Calculated properties

When Mg2TiSiO6 in R3, no. 146 is calculated with HSE, the calculated band gap is 5.20 eV. When ScAlN2 in P4/mmm, no. 123 (-1% biaxial strain in the (001) plane) is calculated with r2SCAN0, the calculated band gap is 2.87 eV. When La3ScO6 in Cm is calculated with GGA-PBE, the calculated band gap is 3.62 eV. We ran GGA-PBEsol on Si3C2Ge in P3m1, no. 156 and found that its calculated band gap is 0.00 eV. Experiment gives MnPS3 (C2/m) an optical gap of 3.0 eV (monoclinic). When MnPS3 (manganese phosphorus trisulfide) in C2/m, no. 12 is calculated with TASK, the calculated band gap is 2.35 eV. When MgPbSe2 in P3m1 is calculated with HSE06@PBE, the calculated band gap is 1.46 eV. We ran SCAN on Ge2Ga2Te5 in P-3m1 and found that its calculated band gap is 0.00 eV. We ran HSE on Cd4SSe2Te in P3m1, no. 156 (+2% biaxial strain in the (0001) plane) and found that its calculated band gap is 0.78 eV. When RbF (Fm-3m) is measured, the band gap is 10.3 eV (rock salt, mostly low-temperature values). When rock-salt rubidium fluoride in Fm-3m, no. 225 is calculated with GGA-PBE, the calculated band gap is 5.54 eV. In experiments on TlGaS2 (monoclinic layered, C2/c), the band gap is 2.46 eV (300 K). We ran LDA on TlGaS2 (thallium gallium sulfide) in P3m1, no. 156 and found that its calculated band gap is 0.22 eV. We ran HSE on CsHgIBr2 in P4/mmm and found that its calculated band gap is 0.00 eV. We ran WC on Co3Ag3Sn2 in R3m, no. 160 (spins ferromagnetic) and found that its calculated band gap is 0.00 eV. When GaAlSb2 in P3m1, no. 156 is calculated with PBE0@PBE, the calculated band gap is 1.34 eV. We ran PBEsol+D3 on CaMgRb2F6 in Fm-3m, no. 225 (+1% uniaxial strain along [001], other dimensions held) and found that its calculated band gap is 6.50 eV. When a two-dimensional structure of MoTe2 (molybdenum ditelluride) (+0.8% uniaxial strain in its plane, at right angles to a shortest lattice vector) is calculated with HSE06@PBE, the calculated band gap is 1.68 eV. When Sr2H3I in P-3m1, no. 164 (+1% uniaxial strain along [1-100]) is calculated with HSE06@PBE, the calculated band gap is 3.04 eV. We ran PBE0@PBE on InBN2 in P3m1, no. 156 and found that its calculated band gap is 2.54 eV. Experimentally, PbTe (Fm-3m) has a band gap of 0.31 eV (cubic, 298 K). When rock-salt lead(II) telluride in Fm-3m, no. 225 is calculated with PBE0, the calculated band gap is 1.64 eV. We ran HSE on CrMn2S3 in C2/m, no. 12 and found that its calculated band gap is 0.00 eV. As measured, CuBr (F-43m) has a band gap of 2.91 eV (γ, 298 K, direct). We ran GW (G₀W₀@PBE) on zinc-blende cuprous bromide and found that its calculated band gap is 0.96 eV. We ran HSE06@PBE on BAlAsSb in R3m and found that its calculated band gap is 1.31 eV. When ZrTl in P4/nmm, no. 129 is calculated with rev-vdW-DF2, the calculated band gap is 0.00 eV. In the lab, SnO2 (rutile, P42/mnm) shows a band gap of 3.62 eV (298 K). We ran LDA on SnO2 (stannic oxide) in P3221, no. 154 and found that its calculated band gap is 1.70 eV. When AgCl (rock-salt, Fm-3m) is measured, the band gap is 3.2 eV (300 K, indirect). We ran RPBE on AgCl in F-43m and found that its calculated band gap is 1.59 eV.